Computed values

At the GGA-PBE level, a (010)-oriented surface of Ti₂PtNiSi₂ (Pmc2₁, No. 26) (t_film = 7.2 Å) shows a work function of 4.21 eV.
At the PET-OMat-S (machine-learned potential) level, a neutral Au interstitial (Auᵢ) in KAuCl₄ (P2₁/c, No. 14) (24 atoms per supercell, pure elements as reference) shows a defect formation energy of 0.62 eV.
At the GGA-PBEsol level, the (110) surface of chalcopyrite CuInSe2 (I-42d) (6.2 Å film) shows an ionization energy of 5.23 eV. In the lab, CuInSe2 (I-42d) shows an ionisation energy of 5.65 eV (single crystal, (011) face, photoelectron spectroscopy).
According to MACE-MPA-0 (machine-learned potential), Bi on the Sr site (Bi_Sr) in Sr₂ZnN₂ (I4/mmm, No. 139) (substituted fraction x = 1/10) has a substitution energy of 2.48 eV.
According to GGA-PBE, a (101̄0)-oriented surface of PtFe (R3̄m, No. 166) (t_film = 3.9 Å) has a mean distance to the nearest neighbour of 2.527 Å, a distance between the film's outermost nuclei of 2.972 Å and a shortest distance between two atoms of 2.363 Å.
At the GGA-PBEsol level, a (100)-oriented surface of Si₃C (Pmn2₁, No. 31) (t_film = 6.7 Å) (remark: doubtful: the gap is so narrow that the bands may be crossed or inverted) shows a calculated smallest direct gap of 0.442 eV.
According to GGA-PBEsol, the neutral N vacancy (V_N) (next to 3 Mg and 1 Sn) in MgSnN₂ (R3m, No. 160) (supercell size: 28 atoms) has a calculated widest gap near the Fermi level of 0.730 eV and a calculated gap between filled and empty levels of 0.000 eV. Experiment gives undoped MgSnN2 (alloy, Fm-3m) a band gap of 2.3 eV.
At the BLYP+D3(BJ) level, the neutral Ga vacancy (V_Ga) in Ga₂Al₂SnO₈ (C2/m, No. 12) (supercell size: 39 atoms) shows a net spin moment of the cell of 3 μB and a largest spin moment on one atom of 0.850 μB.
At the EAM (force field) level, the (0001) surface of dhcp Co (P63/mmc) (14.1 Å film) shows a surface energy of 2.31 J/m2. When Co (Fm-3m) is measured, the mean surface energy is 2.282 J/m² (high temperature, near melting point).
According to HSE, a (010)-oriented surface of arsenopyrite FeAsS (t_film = 5.6 Å) (remark: doubtful) has a calculated smallest direct gap of 1.407 eV. In the lab, bulk FeAsS (P21/c) shows a band gap of 0.78 eV.
At the LDA level, MgScGaO₄ (R3m, No. 160) shows a hole mass (harmonic mean over directions) of 1.461 m_e.
At the GGA-PBE level, ordered AlP₀.₃₇₅As₀.₆₂₅ (Cm, No. 8) shows a lattice constant a of 26.20 Å, a lattice constant b of 3.997 Å and a lattice constant c of 6.917 Å.
At the GGA-PBE level, a (11-20) film of In2PAs (about 10 Å thick ({110} on the underlying cubic axes)) shows a work function of 4.50 eV.
At the GGA-PBE level, Ta2NbAlCN3 (Pmm2) shows an energy of formation of -0.81 eV/atom.
At the LDA level, a (110)-oriented surface of B2 RbBr (t_film = 11.5 Å) shows a calculated band gap of 3.68 eV. Experimentally, bulk RbBr (Fm-3m) has a band gap of 7.7 eV (single crystal).
According to GGA-PBE, a (100)-oriented surface of Cu₂As (P4/nmm, No. 129) (t_film = 5.6 Å) has a density of states within about 0.2 eV of the Fermi level of 0.505 states/eV per atom.
According to PET-OMat-S (machine-learned potential), CoNiSi₂ (P2₁, No. 4) has a volume of 11.1 Å³/atom.
At the LDA level, a (010)-oriented surface of ordered Hf₀.₅Zr₀.₅O₂ (Pc, No. 7) (t_film = 15.0 Å) shows a surface energy of 2.17 J/m2.
At the GGA-PBE level, the (010) surface of Mo2C (Pbcn) (9.1 Å film) shows a density of states within about 0.2 eV of the Fermi level of 0.715 states/eV per atom.
At the HSE06@PBE level, orthorhombic GeSe shows a calculated band gap of 1.09 eV. When it is measured, the band gap is 1.2 eV (optical).
At the HSE06@PBE level, a (111)-oriented surface of β-PbF₂ (t_film = 6.9 Å) shows a calculated band gap of 5.81 eV. Measurements on bulk PbF2 (Fm-3m) find a band gap of 5.84 eV (298 K, reflectance).
At the PET-MAD-S 1.6 (machine-learned potential) level, a (010)-oriented surface of Ta₂O₅ (Pmmn, No. 59) (t_film = 19.7 Å) shows a surface energy of 0.78 J/m2.
According to GGA-PBEsol, AuCu3Sn4 (P-3m1) has a density of states within about 0.4 eV of the Fermi level of 0.312 states/eV per atom.
According to GGA-PBEsol, the (010) surface of Y2HfGeO7 (Cm) (4.6 Å film) has a mean distance to the nearest neighbour of 1.900 Å, a distance between the film's outermost nuclei of 3.348 Å and a shortest distance between two atoms of 1.735 Å.
At the GGA-PBEsol level, In₃PAs₂ (C222₁, No. 20) shows an energy of formation of -0.21 eV/atom.
At the LDA level, the (10-10) surface of Ti (P6/mmm) (16.7 Å film) shows a mean distance to the nearest neighbour of 2.630 Å, a distance between the film's outermost nuclei of 15.12 Å and a shortest distance between two atoms of 2.548 Å.
At the GGA-PBE level, Se substituting for Sb in SrCuSb (P63/mmc) (1 in 8) (remark: doubtful) shows a density of states within about 0.4 eV of the Fermi level of 0.248 states/eV per atom.
According to GGA-PBE, a thin film exposing the (100) face of Cu₃Si (thickness ≈ 7 Å, Zn substituted for the outermost Cu) has a density of states within about 0.2 eV of the Fermi level of 0.255 states/eV per atom.
According to GGA-PBEsol, a (101̄0)-oriented surface of delafossite CuInO₂ (R3̄m, No. 166) (t_film = 5.7 Å) has a mean distance to the nearest neighbour of 1.858 Å and a shortest distance between two atoms of 1.722 Å.
According to GGA-PBEsol, a (010)-oriented surface of Fe₂Co₂PtNi (Amm2, No. 38) (t_film = 3.6 Å) has a net moment of 1.74 μB/atom.
At the WC level, rock-salt TiN (Fm-3m) shows a density of states within about 0.2 eV of the Fermi level of 0.399 states/eV per atom and a mean Fermi velocity of 7.394 10⁵ m/s.
According to PBE+D3, an ultrathin sheet of CdCl₂ (R3̄m, No. 166) (5-layer stack) has an electron affinity of 4.28 eV.